Simulation summary

formula	symmetry	case	method	remark	calculated band gap [eV]	observed
In2S3	Cmc21, #36	2D form, 2-layer stack	rVV10	-	1.17	bulk In2S3 (beta, tetragonal, I41/amd): band gap 2.0 eV (single crystal, optical absorption)
Cd5SeTe4	Imm2	(010) surface, 11.3 Å film	HSE06 hybrid DFT	-	1.93	bulk Cd5SeTe4 (alloy, F-43m): band gap 1.43 eV (photoluminescence)
Ti5MoMn6	Immm	-	HISS	-	0.00	-
MoTa7(11-20) surface	R-3m, #166	11.5-Å-thick slab	HSE06 hybrid DFT	-	0.00	-
In2AuCa	Cmcm, #63	-	HSE06 hybrid DFT	-	0.00	band gap 0 eV (metallic, no gap)
YOs2Si2	I4/mmm	-	HSE06 hybrid DFT	-	0.00	-
CoRuCaSi2	I-4m2, #119	-	PBEsol+DMFT	-	0.00	-
ordered ZnSe0.5Te0.5	P3m1, #156	-	B1WC	-	1.40	ZnSe0.5Te0.5 (alloy, F-43m): band gap 2.12 eV
Ni2Ir5Fe2	-	(001) thin film, ca. 11 Å thick, in the ordered crystal's own setting, outermost Fe sites occupied by Cu	DFT (PBEsol)	-	0.00	-
TiBrClI	P21/m, #11	-	HSE06+D3(BJ)	doubtful: the cell's symmetry or starting geometry may have kept it from a lower structure	0.00	-
Y8RuCu2	C2/m	-	r2SCAN+D3(BJ)-ATM	-	0.00	-
NiSc2As	-	(010) thin film, ca. 9 Å thick, in the ordered crystal's own setting, outermost Ni sites occupied by Pt	PBEsol+DMFT	-	0.00	-
Ga3In3P2As4	C222, #21	-	evGW0@r2SCAN	-	1.04	-
ordered Ba0.5Sr0.5O(11-20) surface	P-6m2, #187	9.1-Å-thick slab	DFT (PBEsol)	-	1.02	-
LaRhIn	P-62m	(10-10) surface, 19.6 Å film	r2SCAN+D3(BJ)	-	0.00	-
Hf2TaC2N	P3m1	-	OFR2	-	0.00	-
CuRb3Cs2Sb2	R3m, #160	-	HSE06 hybrid DFT	-	1.42	-
Pt2LaMgCa	F222, #22	-	WC	-	0.00	-
ZnCd3Si4As8	C2	-	HSE06 hybrid DFT	-	1.50	-
ordered Hg0.25Cd0.75S	Amm2, #38	-	HSE06 hybrid DFT	-	1.44	-
PtZrSi	Pnma, #62	-	WC	-	0.00	-
PdCa2(10-10) surface	P-62m, #189	20.5-Å-thick slab	DFT-LDA	-	0.00	-
CuAgYLa	-	(110) thin film, t ≈ 8 Å, outermost Ag atoms replaced with Zn	DFT (PBEsol)	-	0.00	-
HfO2(100) surface	Pmn21, #31	5.1-Å-thick slab	HSE12s	-	4.31	bulk HfO2 (phase not stated): band gap 6.0 eV